Computed values

[PBE] SnGe2Si3N8 (Pm, no. 6), uniaxial [010] strain of +1%: longest distance from Sn to its first shell of neighbours = 2.026 Å, mean transverse strain = -0.168 %
[PBEsol] hcp Pd (P63/mmc): lattice constant a = 2.718 Å, lattice constant c = 4.562 Å, density = 12.11 g/cm³, mean distance to the nearest neighbour = 2.718 Å, shortest distance from Pd to another atom = 2.718 Å; vs measured: Pd (Fm-3m): density 12 g/cm³ (near STP)
[SevenNet-l3i5 (machine-learned potential)] Pb2SiO4 (I4/mmm): energy of formation = -1.64 eV/atom; vs measured: Pb2SiO4 (phase not stated): formation enthalpy -1.938 eV/atom (298.16 K, crystalline)
[r2SCAN+rVV10] SnTiS4 (P-3m1, no. 164): computed band gap = 0.48 eV
[PBE+D3(BJ)] W4S5Se3 (Pm, no. 6), biaxially strained by +1% in the (001) plane (remark: doubtful): mean electron mass = 0.50 m_e
[PBE] delta3-MoN: volume = 10.2 Å³/atom; vs measured: volume 10.01 Å³/atom (diffraction)
[PBEsol] CoFe3Li4O8 (R-3m, no. 166) (remark: doubtful): net moment = 0.86 μB/atom
[r2SCAN] ZnCoO2 (P3m1, no. 156), magnetic ordering: ferromagnetic: largest spin moment on one atom = 2.541 μB
[PBE0@PBE] WS2, isolated sheet: computed band gap = 3.13 eV
[PBEsol] Ta3Hf (P-6m2, no. 187): computed band gap = 0.00 eV
[PBEsol] CuAgZr2Si4 (P-4m2, no. 115): energy of formation = -0.52 eV/atom
[PBE] Gd2O2Se (P-3m1, no. 164), uniaxial [0001] strain of -1.2%: lattice constant a = 3.920 Å, lattice constant c = 6.831 Å, density = 7.774 g/cm³, mean distance to the nearest neighbour = 2.442 Å, shortest distance from O to its first shell of neighbours = 2.302 Å, longest distance from O to its first shell of neighbours = 2.335 Å; vs measured: unstrained Gd2O2Se (P-3m1): a = 3.891, c = 6.883 Å (single crystal, single-crystal diffraction)
[LDA] Si3C (R3m, no. 160), uniaxial [1-100] strain of -1.5%: density of states within about 0.2 eV of the Fermi level = 0.208 states/eV per atom, mean Fermi velocity = 8.196 10⁵ m/s, energy relative to the unstrained cell = 0.832 meV/atom, uniaxial stress, positive in tension = -1.698 GPa
[LDA] C15 TaCo2 (Fd-3m), on the lattice of ZrCo2: net moment = 0.15 μB/atom
[PBEsol] Ga6As3PSb2 (P1, no. 1), biaxially strained by -1.5% in the (001) plane: volume = 23.5 Å³/atom
[r2SCAN+rVV10] Cd3SeTe2 (Imm2), +1.5% biaxial strain in the (010) plane: volume = 33.0 Å³/atom
[r2SCAN] Zr2LaKO6 (Fm-3m, no. 225): bulk modulus = 172 GPa
[PBEsol] Hg4SSe2Te (P3m1, no. 156): lowest optical phonon at the zone centre (negative if imaginary) = 16.01 cm⁻¹
[LDA] SnSSe (Cc, no. 9), uniaxial [010] strain of -1.6% (remark: doubtful): hole mass (harmonic mean over directions) = 0.482 m_e
[LDA] CsCl-type AgSc: volume = 18.6 Å³/atom; vs measured: volume 19.86 Å³/atom (diffraction)
[GLLB-SC] TiZrBa2O6 (P4/mmm, no. 123): mean electron mass = 0.83 m_e
[PBEsol] SnAl2Ga2O8 (C2/m, no. 12), biaxially strained by -1% in the (100) plane: energy relative to the unstrained cell = 2.290 meV/atom, mean in-plane stress, positive in tension = -3.291 GPa
[SCAN] NaLaSn2O6 (P4/mmm), at 9 GPa: computed band gap = 2.71 eV
[LDA] GaFe3 (I4/mmm, no. 139) (remark: not the ground state): energy of formation = -0.11 eV/atom
[LDA] Zn4MgO5 (I-4m2, no. 119) (remark: doubtful: it includes the strain energy of another functional's geometry): energy of formation = -1.96 eV/atom
[PET-OMat-S (machine-learned potential)] rhombohedral RbGeI3 (R3m, no. 160): energy of formation = -0.91 eV/atom
[MACE-MPA-0 (machine-learned potential)] Ge3S2Te (I4/mmm) (remark: without LO-TO splitting): top optical phonon = 173 cm-1
[r2SCAN] ZnNa2SiO4 (Pc, no. 7), biaxially strained by +2.4% in the (001) plane: volume = 12.7 Å³/atom; vs measured: unstrained ZnNa2SiO4 (Pc): volume 12.51 Å³/atom (diffraction)
[PBEsol] Ga4Ru3 (C2/m, no. 12), biaxially strained by -1% in the (100) plane: volume = 16.1 Å³/atom
[r2SCAN] MgSnO2, isolated sheet (remark: doubtful): electron affinity = 2.99 eV
[LDA] graphite (C) (P63/mmc, no. 194): volume = 8.6 Å³/atom; vs measured: volume 8.82 Å³/atom (diffraction)
[HSE06] Ga6ZnSiN8 (Pm, no. 6): computed smallest direct gap = 3.075 eV